Simulation summary

crystal & symmetry & case & theory & remark & result & experiment \\
\hline
Al1 Cu1 Ta2(110) surface & Pmmm & 9.3 Å film & GGA-PBE & - & surface energy 2.07 J/m2 & - \\
S3 Se1 Sn2 & Pm & - & PBE+D3(BJ) & - & lattice constant a 6.421 Å; lattice constant b 3.712 Å; lattice constant c 11.80 Å; density 4.873 g/cm³; mean distance to the nearest neighbour 2.607 Å; β of the conventional cell 90.36 ° & - \\
B2 YZn & - & copper replacing zinc, 1 in 16 & GGA-PBEsol & - & lattice constant a 3.510 Å; mean distance from the doped site to its 8 nearest neighbours 3.006 Å; change in volume per atom -0.130 % & - \\
Cd4 S3 Se1 & P3m1 & neutral selenium-on-sulfur antisite (site 1 of 3), 32-atom cell, from the pure elements & GGA-PBE & doubtful: it includes the strain energy of another functional's geometry & formation energy 0.18 eV & - \\
Au1 Cu1 Sn2 & P-3m1 & - & GGA-PBEsol & - & volume 20.3 Å³/atom & - \\
Hf4ZrTi3S16 & P-3m1 & - & B3LYP & doubtful: it includes the strain energy of another functional's geometry & energy of mixing from HfZrS4 and HfTiS4 in the P-3m1 structure 1.523 meV/atom & - \\
Ge-I & - & substitutional arsenic dopant, 3.12% As & r²SCAN & - & density of states within about 0.4 eV of the Fermi level 0.178 states/eV per atom & - \\
Bi3 Pt2 Sb1(0001) surface & R-3 & 4.0 Å film & GGA-PBEsol & - & mean distance to the nearest neighbour 2.822 Å; distance between the film's outermost nuclei 1.984 Å; shortest distance between two atoms 2.796 Å & - \\
wurtzite AlSb(11-20) surface & - & 6.5 Å film & r²SCAN & - & ionization energy 5.24 eV & AlSb (F-43m): ionisation energy 5.2 eV \\
Cd1 Pb1 Te2(10-10) surface & R-3m & 6.5 Å film & GGA-PBEsol & - & ionization energy 4.75 eV & - \\
S1 Se1 W1 & R3m & ultrathin sheet, 1 layer & PBE+D3(BJ) & doubtful & electron affinity 3.23 eV & - \\
FeB-type TiSi & Pnma & - & GGA-PBE & - & lattice constant a 6.538 Å; lattice constant b 3.650 Å; lattice constant c 5.011 Å & a = 6.55, b = 3.64, c = 4.99 Å (published cell of synthetic TiSi, on the paper's own axes) \\
wurtzite BP & P63mc & (10-10) surface, 11.1 Å film & DFT-LDA & - & electron affinity 4.72 eV & - \\
SiO2 & - & (100) film, about 8 Å thick & HSE06@PBE & - & calculated smallest direct gap 6.512 eV & - \\
Cu1 H1(10-10) surface & P63mc & 4.9 Å film & PBE+D3 & doubtful: the gap is so narrow that the bands may be crossed or inverted & calculated smallest direct gap 1.584 eV & - \\
ScCuSi & P-62m & - & GGA-PBEsol & - & lattice constant a 6.327 Å; lattice constant c 3.911 Å; density 5.019 g/cm³; mean distance to the nearest neighbour 2.541 Å; shortest distance between two atoms 2.450 Å & a = 6.426, c = 3.922 Å (Fe2P type, X-ray powder diffraction), density 4.85 g/cm³ (Fe2P type, X-ray density, X-ray powder diffraction) \\
Hf1 Li2 O3 & C2/c & - & GGA-PBE & - & formation energy -2.84 eV/atom & formation enthalpy -1774 kJ/mol (monoclinic, 298 K) \\
Cu2 Se1 Te1 & Pmm2 & ultrathin sheet, 1 layer & r²SCAN+rVV10 & - & calculated band gap 0.00 eV & - \\
C4 Ge1 Pb6 Sn1 & C2 & - & PET-OMat-S (machine-learned potential) & - & volume 24.4 Å³/atom & - \\
Cu1 Fe1 Se2 & P3m1 & - & GGA-PBE & - & density of states within about 0.2 eV of the Fermi level 1.036 states/eV per atom; mean Fermi velocity 1.889 10⁵ m/s; spin polarisation near the Fermi level -37.64 %; largest spin moment on one atom 3.108 μB & - \\
α′-Ag3In & - & lead replacing indium, 1 in 8 & GGA-PBE & - & density of states within about 0.4 eV of the Fermi level 0.324 states/eV per atom & - \\
BaCu2Se2 & I4/mmm & - & r²SCAN & - & lattice constant a 4.038 Å; lattice constant c 13.19 Å & a = 4.04, c = 13.185 Å (diffraction) \\
Ag1 F2 Na1 & Pm & oxygen replacing fluorine (site 5 of 6), 16.7% O & GGA-PBEsol & - & lattice constant a 5.710 Å; lattice constant b 3.201 Å; lattice constant c 8.744 Å; mean distance from the doped site to its 6 nearest neighbours 2.325 Å; change in volume per atom -0.764 % & - \\
Fe4 La1 P12 & Im-3 & neutral phosphorus vacancy, 34-atom cell & GGA-PBEsol & - & density of states within about 0.4 eV of the Fermi level 0.247 states/eV per atom & - \\
Ge1 Si7 & P-4m2 & neutral interstitial oxygen atom, under -3% of biaxial strain in the (001) plane, 32-atom cell & GGA-PBE & - & largest shift of a host atom 0.457 Å & - \\
WGe2 & I4/mmm & - & rVV10 & doubtful: it includes the strain energy of another functional's geometry & formation energy 0.24 eV/atom & - \\
In4As2PSb & P-42m & - & DFT-LDA & - & volume 28.4 Å³/atom & - \\
Al3 N4 Sc1 & P-43m & - & GGA-PBEsol & - & volume 11.4 Å³/atom & - \\
Mo2 N4 Ta1 W1 & P3m1 & boron replacing nitrogen (next to 3 Mo and 3 W), 6.25% B & GGA-PBEsol & - & lattice constant a 2.860 Å; lattice constant c 11.46 Å; mean distance from the doped site to its 6 nearest neighbours 2.186 Å; change in volume per atom 0.654 % & - \\
Hf9 In10 Ta3 & C2/m & - & GGA-PBE & - & mean distance from Ta to its 11 nearest neighbours 3.070 Å; mean distance from Hf to its 11 nearest neighbours 3.108 Å & - \\
Ni1 Pt1 Zr2(010) surface & Amm2 & 6.7 Å film & GGA-PBEsol & - & work function 3.63 eV & - \\
As4 Se1 Ti4 Zn1(001) surface & I4/mmm & 7.6 Å film & rev-vdW-DF2 & - & density of states within about 0.2 eV of the Fermi level 0.922 states/eV per atom & - \\